DFT results

When In2GaSb3 in P3m1 is calculated with PBE+D3(BJ) (remark: doubtful), the average DOS within approximately ±0.2 eV of the Fermi level is 0.026 states/eV per atom.
We ran PET-OMat-S (machine-learned potential) on MgSc2V2Cd in Cmmm and found that its atomic volume is 20 Å³/atom.
We ran DFT-PBE on Sr at the Ba position (Sr_Ba) in BaPd2PAs in P4mm (dopant: Sr, 16.7%) (remark: doubtful) and found that its average DOS within approximately ±0.4 eV of the Fermi level is 0.400 states/eV per atom.
We ran DFT-r2SCAN on a thin film exposing the (010) face of AuCuSn2 (~11 Å thick ({0001} of the parent hexagonal lattice), outermost Sn replaced by Pb) and found that its average DOS within approximately ±0.2 eV of the Fermi level is 0.509 states/eV per atom.
We ran WC on Nb at the Mo position (Nb_Mo) (15-fold site) in hexagonal Mo5Si3 (substituted fraction x = 1/20) and found that its average DOS within approximately ±0.4 eV of the Fermi level is 0.814 states/eV per atom.
We ran PBE+D3 on Cl substituting for O (site 4 of 4) in GeSi3O8 in Pmmm (6.25% Cl) and found that its computed maximum bandgap in the neighbourhood of the Fermi energy is 2.361 eV and its computed E_LUMO − E_HOMO is 0.000 eV.
When In3AsP2 in Cc is calculated with DFT-r2SCAN, the average distance from In to its 4 nearest neighbors is 2.587 Å.
We ran DFT-PBE on the B33 ZrNi(001) surface in Cmcm (thickness t = 8.0 Å) and found that its electron work function is 3.9 eV.
We ran DFT (LDA) on the A-type Y2O3(11-20) surface in P-3m1 (thickness t = 7.3 Å) and found that its E_vac − E_CBM is 1.8 eV. In experiments on Y2O3 (Ia-3), the electron affinity is 1.84 eV.
When YTaO4 in P21 is calculated with DFT-PBEsol, the bulk modulus is 168 GPa.
We ran DFT-PBE on In5Ga2AlSb8 in Amm2 and found that its computed E_LUMO − E_HOMO is 0.034 eV.
We ran DFT-HSE06 on a 2D sheet of 2H-WSSe in P63mc (layer count 2) and found that its computed band gap E_g is 1.6 eV. In experiments on WSSe (P3m1), the optical gap is 1.89 eV (film, 1 layer, 4 K, reflectance contrast and photoluminescence).
When the neutral N vacancy (V_N) (site 3 of 4) in SiGe2N4 in P21/m (supercell of 28 atoms) is calculated with DFT-PBEsol, the average nearest-neighbor outward relaxation at the defect site is -0.116 Å and the maximum change in position of a host atom is 0.368 Å.
We ran DFT-PBEsol on ZrS in P63/mmc and found that its atomic volume is 17 Å³/atom. In experiments on ZrS (P4/nmm), the volume is 19.88 Å³/atom (diffraction).
We ran DFT-PBEsol on In3Al3SbP2As3 in P31m (remark: doubtful) and found that its orientationally averaged electronic relative permittivity ε_r,∞ is 11.40 and its long-wavelength refractive index n_∞ averaged over polarisation directions is 3.376.
When CuAg3Br4 in P-43m is calculated with DFT-PBE (remark: doubtful), the orientationally averaged electronic relative permittivity ε_r,∞ is 5.807 and the long-wavelength refractive index n_∞ averaged over polarisation directions is 2.410.
We ran DFT-PBEsol on the AuScO2(10-10) surface in P63/mmc (thickness t = 8.4 Å) and found that its E_vac − E_CBM is 3.2 eV.
We ran GLLB-SC on BaSrSi2N4 in Cmc21 and found that its directional harmonic mean hole mass ⟨1/m_h*⟩⁻¹ is 1.078 mₑ.
When the YInN2(110) surface in P4/mmm (thickness t = 9.6 Å) is calculated with DFT-PBE, the electron work function is 3.7 eV.
We ran HSEsol on Na4MgTe2Cl2 in I4/mmm and found that its computed lowest direct bandgap is 2.105 eV.
We ran DFT-PBE on perovskite BaSnO3 and found that its atomic volume is 15 Å³/atom. In experiments on it, the volume is 13.87 Å³/atom (diffraction).
We ran DFT (LDA) on the diamond-cubic Ge(111) surface (film thickness: 19.5 Å, termination: H) and found that its ionisation energy is 4.4 eV.
When TaVTi2O8 in Immm is calculated with DFT-PBEsol, the average DOS within approximately ±0.4 eV of the Fermi level is 0.343 states/eV per atom, the spin polarisation near the Fermi level is 82.85 % and the maximum local spin moment is 1.540 μ_B.
We ran DFT-PBE on Cd6ZnHg3Se2Te8 in C2 (remark: doubtful: it relaxed to a cell whose proportions differ from the given one's by over 8%) and found that its computed band gap E_g is 0.0 eV.